DFT results

Q: What does DFT-PBE give for Fe5Hg3Ge2 [Cmcm]?
A: The volume is 16.1 Å³/atom.

Task: estimate the r2SCAN+SOC result for WC-type WN.
Answer: volume 10.2 Å³/atom
In experiments on it, the volume is 10.23 Å³/atom (diffraction).

Q: What does DFT (LDA) give for NbMoS3Se [P3m1]?
A: The volume is 18.2 Å³/atom.

Task: estimate the DFT-PBE result for TiMoGe [R3m].
Answer: volume 17.8 Å³/atom